{"compound": "Sr2GeO4", "space_group": "P21/m", "system": "at 4 GPa", "method": "DFT (r2SCAN)", "longest distance from O to its first shell of neighbours [Å]": 1.762, "change in volume [%]": -5.941}
{"compound": "Hf3ZrC2N2", "space_group": "Cmmm", "method": "hybrid DFT (HSE06)", "remark": "doubtful: it includes the strain energy of another functional's geometry", "formation energy [eV per atom]": -1.50}
{"compound": "TiTaCoAl5", "space_group": "P4/mmm", "method": "r2SCAN+SOC", "remark": "not the ground state", "net magnetic moment [μB per atom]": 0.43}
{"compound": "Rb2GaAlO4", "space_group": "I-4", "method": "DFT-PBEsol", "lowest optical phonon at the zone centre (negative if imaginary) [cm⁻¹]": 81.36, "mean electronic relative permittivity": 3.054, "long-wavelength refractive index (mean over directions)": 1.748, "birefringence (extraordinary less ordinary index)": -0.017}
{"compound": "Sc2Al3Ge", "space_group": "R-3m", "method": "AM05", "density of states within about 0.2 eV of the Fermi level [states/eV per atom]": 0.363}
{"compound": "PtRb2", "space_group": "Fm-3m", "method": "DFT-PBEsol", "remark": "without LO-TO splitting", "highest zone-center phonon frequency [cm⁻¹]": 78}
{"compound": "Ca3N2", "space_group": "P6_3/mmc", "experiment": "Ca3N2 (α, anti-bixbyite, Ia-3): band gap 1.55 eV", "method": "AK13", "calculated smallest direct gap [eV]": 2.916}
{"compound": "CGaW2", "space_group": "P6_3/mmc", "system": "at 3 GPa", "method": "hybrid DFT (HSE06)", "volume [Å³ per atom]": 13.0}
{"compound": "MgSe2Te2Zn3", "space_group": "P3m1", "system": "-3.6% biaxial strain in the (0001) plane, other dimensions held", "method": "DFT-PBEsol", "remark": "without LO-TO splitting", "highest zone-center phonon frequency [cm⁻¹]": 336}
{"compound": "TiZrSnC", "space_group": "P63mc", "method": "DFT-PBEsol", "elastic constant C33 [GPa]": 262.4, "elastic constant C44 [GPa]": 100.9, "Poisson's ratio (Hill average)": 0.229, "longitudinal speed of sound in a polycrystal [km/s]": 6.197, "transverse speed of sound in a polycrystal [km/s]": 3.676, "elastic Debye temperature [K]": 480.2}
{"compound": "trigonal BaSi2", "space_group": "P-3m1", "system": "at 2 GPa", "method": "PBEsol+SOC", "density of states within about 0.2 eV of the Fermi level [states/eV per atom]": 0.352}
{"compound": "Cl", "space_group": "Cmce", "method": "optB86b-vdW", "lowest optical phonon at the zone centre (negative if imaginary) [cm⁻¹]": 43.85}
{"compound": "NbPdSi", "space_group": "P6_3/mmc", "method": "DFT-PBEsol", "resistivity times mean free path, ρλ (in the basal plane) [10⁻¹⁶ Ω m²]": 17.77, "resistivity times mean free path, ρλ (along c) [10⁻¹⁶ Ω m²]": 14.19, "Poisson's ratio (Hill average)": 0.343, "longitudinal speed of sound in a polycrystal [km/s]": 5.989, "transverse speed of sound in a polycrystal [km/s]": 2.929, "elastic Debye temperature [K]": 397.7}
{"compound": "Ba2H2Se", "space_group": "I4/mmm", "method": "DFT-PBEsol", "lowest optical phonon at the zone centre (negative if imaginary) [cm⁻¹]": 73.04, "mean electronic relative permittivity": 5.452, "long-wavelength refractive index (mean over directions)": 2.335, "birefringence (extraordinary less ordinary index)": 0.001}
{"compound": "CRuTiV", "space_group": "P-3m1", "method": "optB88-vdW", "remark": "doubtful: it includes the strain energy of another functional's geometry", "formation energy [eV per atom]": -0.55}
{"compound": "Ti4Zr3VGe4", "space_group": "I-42m", "method": "HSE12s+SOC", "density of states within about 0.4 eV of the Fermi level [states/eV per atom]": 0.663}
{"compound": "Ni2O6SbSc", "space_group": "R3", "system": "-0.5% biaxial strain in the (11-20) plane", "experiment": "unstrained Ni2O6SbSc (R3): highest zone-centre phonon 723 cm⁻¹ (polycrystal, unpolarised Raman)", "method": "SevenNet-l3i5 (machine-learned potential)", "remark": "not the ground state; without LO-TO splitting", "highest zone-center phonon frequency [cm⁻¹]": 670}
{"compound": "Be3Zn5S7Se", "space_group": "P3m1", "method": "DFT (r2SCAN)", "remark": "without LO-TO splitting", "highest zone-center phonon frequency [cm⁻¹]": 631}
{"compound": "Mo3Ta", "space_group": "P4/nmm", "method": "DFT (r2SCAN)", "lattice constant a [Å]": 3.179, "lattice constant c [Å]": 12.79, "density [g/cm³]": 12.04, "mean distance to the nearest neighbour [Å]": 2.736}
{"compound": "Cs2KCdF6", "space_group": "C2/m", "method": "DFT-PBEsol", "lattice constant a [Å]": 11.33, "lattice constant b [Å]": 6.523, "lattice constant c [Å]": 6.574, "density [g/cm³]": 4.452, "mean distance to the nearest neighbour [Å]": 2.361, "β of the conventional cell [°]": 125.3}
{"compound": "Pb2MgS3", "space_group": "P-3m1", "method": "GLLB-SC", "hole mass (harmonic mean over directions) [m_e]": 0.286}
{"compound": "Ag2S4W", "space_group": "I-42m", "method": "r2SCAN+rVV10", "volume [Å³ per atom]": 24.0}
{"compound": "NbWMo2Si8", "space_group": "P4/mmm", "method": "PET-OMat-S (machine-learned potential)", "formation energy [eV per atom]": -0.44}
{"compound": "CaO6PtW", "space_group": "P312", "method": "HISS", "calculated smallest direct gap [eV]": 4.391}